Task: estimate the r²SCAN+rVV10 result for AuNbCSn (P3m1, No. 156) (P = 0.5 GPa) (remark: doubtful).
Answer: D(E) averaged from about 0.2 eV below to about 0.2 eV above E_F 0.499 states/eV per atom

Q: What does GGA-PBE give for a two-dimensional (2D) nanosheet of Ge₄S₅Te₂Se?
A: The D(E) averaged from about 0.2 eV below to about 0.2 eV above E_F is 0.284 states/eV per atom.

Q: What does DFT-LDA give for BaPd₂P₂ (P4/mmm, No. 123) (P = 2 GPa)?
A: The D(E) averaged from about 0.2 eV below to about 0.2 eV above E_F is 0.344 states/eV per atom.

Q: What does vdW-DF give for WNbCN (R3m)?
A: The D(E) averaged from about 0.2 eV below to about 0.2 eV above E_F is 0.376 states/eV per atom and the average Fermi velocity is 5.704 10⁵ m/s.

Q: What does WC give for RuCoNi (I4mm)?
A: The D(E) averaged from about 0.2 eV below to about 0.2 eV above E_F is 1.458 states/eV per atom, the average Fermi velocity is 2.918 10⁵ m/s, the spin polarization near the Fermi level is -3.72 % and the max. atomic spin moment m_s is 0.760 μ_B.

Task: estimate the PBEsol+D3(BJ) result for lanthanum metal (Fm3̄m, No. 225) (P = 8 GPa).
Answer: D(E) averaged from about 0.2 eV below to about 0.2 eV above E_F 1.541 states/eV per atom and average Fermi velocity 5.883 10⁵ m/s

Task: estimate the WC+SOC result for ZrNbN₂ (P6̄m2, No. 187) (ε_biax = -0.5% in the (0001) plane).
Answer: D(E) averaged from about 0.2 eV below to about 0.2 eV above E_F 0.361 states/eV per atom and average Fermi velocity 4.366 10⁵ m/s

Experimentally, FePd3 (ordered AuCu3 type, Pm-3m) has an ordered moment of 2.73 μB (for Fe).
Task: estimate the WC result for FePd₃ (Pmmm, No. 47).
Answer: D(E) averaged from about 0.2 eV below to about 0.2 eV above E_F 0.713 states/eV per atom, average Fermi velocity 3.931 10⁵ m/s, spin polarization near the Fermi level -48.26 % and max. atomic spin moment m_s 3.246 μ_B